First-principles data

Crystal & Symmetry & System & experiment & Method & Remark & Result \\
\hline
FeNiP4 & P2/m & - & - & PET-OMat-S (machine-learned potential) & - & heat of formation -0.46 eV per atom \\
Sn$_5$SiGe$_6$ & P3m1 & - & - & MACE-MPA-0 (machine-learned potential) & - & G$_H$ 22.93 GPa; modulus of elasticity (Hill average) 60.02 GPa; elastic stiffness coefficient c$_{11}$ 78.64 GPa; elastic stiffness coefficient c$_{12}$ 38.94 GPa; elastic stiffness coefficient c$_{13}$ 32.19 GPa; elastic stiffness coefficient c$_{33}$ 109.5 GPa \\
ordered W$_{0.5}$Mo$_{0.5}$Se$_2$ & C2/m & nanosheet, 1 monolayer & - & PBE+D3(BJ) & - & VBM depth below vacuum 5.17 eV \\
C$_3$Si$_7$ & Imm2 & - & - & r2SCAN & - & N(E) within ~0.4 eV of E$_F$ 0.173 states/eV per atom; largest normal-mode wavenumber at the simulation cell's Brillouin-zone center 833.1 cm^-1 \\
Cs3Mg3Br7Cl2 & C2/m & - & - & PBE0@PBE & - & calculated band gap 5.88 eV \\
bismuth selenoiodide & Pnma & (010) facet, 8.5 Å thick & - & r2SCAN & - & surface energy γ 0.25 J/m^2 \\
CoNi2Al2 & Imm2 & (010) surface, 5.3 Å film & - & PBE & - & average nearest-neighbor distance 2.434 Å; distance between the top and bottom atomic planes of the slab 3.791 Å; minimum interatomic distance 2.370 Å \\
CdHg4S5 & Imm2 & (100) surface, 8.3 Å film & - & LDA & doubtful: it includes the strain energy of another functional's geometry & surface energy γ 0.44 J/m^2 \\
ordered Sn$_{0.125}$Ge$_{0.75}$Si$_{0.125}$ & P3m1 & Si-site B, site fraction 1/4 & - & revPBE & doubtful & N(E) within ~0.4 eV of E$_F$ 0.086 states/eV per atom \\
Al4 Ga1 In1 N6 & Cm & neutral Al vacancy ($\mathrm{V_{Al}}$) (site 4 of 4), simulation box of 36 atoms & - & revTPSS & - & net spin magnetic moment per cell 3 μ_B; max. atomic spin moment m$_s$ 0.441 μ_B \\
Li$_5$Mg & P$\bar{6}$2m & (10$\bar{1}$0) facet, 9.1 Å thick & - & RPBE & - & N(E) within ~0.2 eV of E$_F$ 0.532 states/eV per atom \\
germanium nitride & - & (0001) slab, thickness t ≈ 8 Å & - & PBE & - & conduction band minimum below the vacuum level 5.24 eV \\
FeNbS$_4$ & P$\bar{6}$m2 & neutral H at an interstitial site, 24-atom supercell & - & rVV10 & - & N(E) within ~0.4 eV of E$_F$ 0.657 states/eV per atom; near-E$_F$ spin polarization -15.32 %; max. atomic spin moment m$_s$ 1.732 μ_B \\
Ta$_3$W$_2$Cr$_3$N$_4$ & P4mm & - & - & PET-OMat-S (machine-learned potential) & - & G$_H$ 152.6 GPa; modulus of elasticity (Hill average) 393.0 GPa; elastic stiffness coefficient c$_{11}$ 520.0 GPa; elastic stiffness coefficient c$_{12}$ 299.9 GPa; elastic stiffness coefficient c$_{13}$ 162.7 GPa; elastic stiffness coefficient c$_{33}$ 505.9 GPa \\
BaIr$_2$P$_2$ & I4/mmm & (101) facet, 3.8 Å thick & - & PET-OMAD-S (machine-learned potential) & - & surface energy γ 1.17 J/m^2 \\
HfZrTiN$_3$ & P3m1 & neutral B at an interstitial site, 24-atom supercell & - & r2SCAN & - & N(E) within ~0.4 eV of E$_F$ 0.336 states/eV per atom \\
NiMoP$_2$ & P6$_3$/mmc & (10$\bar{1}$0) facet, 8.7 Å thick & - & PBE & - & N(E) within ~0.2 eV of E$_F$ 0.553 states/eV per atom \\
Ti$_2$N$_2$O & Cmc2$_1$ & (010) facet, 12.0 Å thick & - & PBEsol & - & VBM depth below vacuum 4.66 eV \\
B2 MnPd & - & (110) facet, 13.0 Å thick & - & r2SCAN & not the ground state; doubtful: it includes the strain energy of another functional's geometry & surface energy γ 1.37 J/m^2 \\
Ti$_2$TaAl$_3$ & Pmmm & (110) facet, 6.9 Å thick & - & RPBE & doubtful: it includes the strain energy of another functional's geometry & surface energy γ 1.74 J/m^2 \\
chalcopyrite MgSnP$_2$ & - & (110) facet, 6.3 Å thick & - & HSE06@PBE & - & calculated band gap 1.30 eV \\
ordered Ge$_{1.5}$Si$_{1.5}$N$_4$ & P$\bar{6}$ & N-site C (next to 1 Ge and 2 Si), site fraction 1/24 & - & r2SCAN & - & net spin magnetic moment per cell 1 μ_B; max. atomic spin moment m$_s$ 0.428 μ_B \\
BaMg$_4$Y & P$\bar{6}$m2 & - & - & PET-MAD-S 1.6 (machine-learned potential) & - & elastic stiffness coefficient c$_{44}$ 17.92 GPa; largest normal-mode wavenumber at the simulation cell's Brillouin-zone center 267.5 cm^-1 \\
Zr2Si & I4/mcm & (100) surface, 9.8 Å film & - & PBEsol & - & surface energy γ 2.66 J/m^2 \\
Cd$_3$Mg$_2$ZnS$_4$Se$_2$ & P3m1 & - & - & PBEsol & - & mean atomic volume 24.3 Å^3/atom \\
Ni$_3$Sn$_4$ & C2/m & (001) facet, 10.0 Å thick & - & PBEsol & - & average nearest-neighbor distance 2.537 Å; distance between the top and bottom atomic planes of the slab 8.120 Å; minimum interatomic distance 2.465 Å \\
InLiO & P4/mmm & - & - & LDA & - & length of lattice vector a 2.932 Å; unit-cell edge length c 4.424 Å; density 6.016 g/cm³; average nearest-neighbor distance 2.119 Å; minimum interatomic distance 2.073 Å \\
Zr4PtZn & - & (100) film, about 11 Å thick ({001} on the underlying tetragonal axes), with Ta for the outermost Zr & - & WC & - & N(E) within ~0.2 eV of E$_F$ 1.218 states/eV per atom \\
Ir$_4$ZnAlB$_4$ & C2/m & (110) facet, 8.5 Å thick & - & PBE & - & N(E) within ~0.2 eV of E$_F$ 0.552 states/eV per atom \\
PbCdSeTe & R3m & - & - & PET-OMat-S (machine-learned potential) & - & lowest optical-branch frequency at the BZ center (negative for an imaginary mode) 43.77 cm^-1 \\
4H-gold & - & - & Au (Fm-3m): volume = 16.96 Å³/atom (diffraction) & PET-MAD-S 1.6 (machine-learned potential) & - & mean atomic volume 17.8 Å^3/atom \\
Nb$_3$CN$_2$ & Immm & - & - & PBEsol & - & mean atomic volume 10.7 Å^3/atom \\